First-principles data

Be8 O7 Se1 (P3m1)
functional: DFT-PBEsol
ε_∞ (isotropic average): 3.762
average κ_L at 300 K: 20.58 W/mK
in-plane (⊥ c) lattice thermal conductivity at 300 K: 18.43 W/mK
c-axis lattice thermal conductivity at 300 K: 24.89 W/mK
average κ_L at 300 K (isotopically pure): 21.19 W/mK
n_avg (long-wavelength limit, mean over directions): 1.940

Ge1 In4 O14 Si3 (P1)
functional: r²SCAN+D3(BJ)
mean atomic volume: 12 Å³/atom

Cs1 I2 Tl1 (R3m)
functional: AFQMC
cohesive energy: 2.706 eV atom⁻¹

ordered Mg0.2Zn0.8O (I-4)
functional: mTASK
calculated E_g: 2.7 eV
lab value: Mg0.2Zn0.8O (alloy, wurtzite, P63mc): optical gap = 3.75 eV (film, 300 K, nominal composition, Mg fraction 0.1725 by EDX, Tauc plot of absorption)

ordered Mg0.5Zn0.5O (P-4m2)
functional: AFQMC
cohesive energy: 4.414 eV atom⁻¹

Al1 Co1 Ru1 (Cmcm)
functional: optB88-vdW
remark: doubtful: it includes the strain energy of another functional's geometry
formation energy per atom: -0.2 eV atom⁻¹

ordered Mg0.6Zn0.4Te (I-4m2)
functional: DFT-HSE06
lowest zone-center optical phonon frequency (negative if imaginary): 35.39 1/cm

As2 Ba2 Ni1 Zn1 (P-6m2)
functional: PET-OMat-S (machine-learned potential)
elastic stiffness coefficient c44: 25.35 GPa
Poisson's ratio from the Hill-averaged bulk and shear moduli: 0.239
polycrystalline longitudinal elastic wave velocity v_l: 3.701 km s⁻¹
v_t (polycrystal): 2.168 km s⁻¹
Debye characteristic temperature from elastic data: 240.9 K

TiCr2 (Fd-3m), +2.25% shear strain between [001] and [110]
functional: WC
DOS within ~0.2 eV of E_F: 0.553 states/eV per atom

Ca1 In1 Li2 S4 (I-42m)
functional: DFT-HSE06
remark: doubtful: the cell is unstable against strain in DFT
elastic stiffness coefficient c11: 78.03 GPa
elastic stiffness coefficient c12: 51.04 GPa
elastic stiffness coefficient c13: 28.07 GPa
elastic stiffness coefficient c33: 29.88 GPa
elastic stiffness coefficient c44: -3.16 GPa

Al1 In3 P3 Sb1 (R3m)
functional: PET-OMAD-S (machine-learned potential)
bulk modulus B_0: 61 GPa

zinc-blende MgSe (F-43m)
functional: DFT-r2SCAN
density: 3.275 g/cc
mean nearest-neighbour distance: 2.572 angstrom
cell parameter a: 5.939 angstrom
average distance from Mg to its 4 nearest neighbors: 2.572 angstrom
lab value: MgSe (cubic): density = 4.2 g/cm³

In4BiSb3 (P-43m), +2.4% uniaxial strain along [001], other dimensions held
functional: vdW-DF2
remark: without LO-TO splitting
top zone-centre optical mode: 134 1/cm

LiCuF2 (R-3m)
functional: SevenNet-l3i5 (machine-learned potential)
formation energy per atom: -2.1 eV atom⁻¹

orthorhombic perovskite YInO3, +1.6% biaxial strain in the (010) plane
functional: DFT-r2SCAN
calculated E_g: 3.3 eV
lab value: unstrained YInO3 (P63cm): band gap = 3.8 eV (powder, diffuse reflectance edge)

ordered W0.5Mo0.5S2 (R3m)
functional: DD-RSH-CAM
calculated E_g: 1.4 eV
lab value: W0.5Mo0.5S2 (R3m): band gap = 2.2 eV (nanostructure, 1 layer, 295 K, scanning tunnelling spectroscopy)